Experiment gives Bi2Se3 (R-3m) a bulk modulus of 32.9 GPa (powder, equation-of-state fit). optB88-vdW gives paraguanajuatite (Bi2Se3) a B_0 of 34 GPa.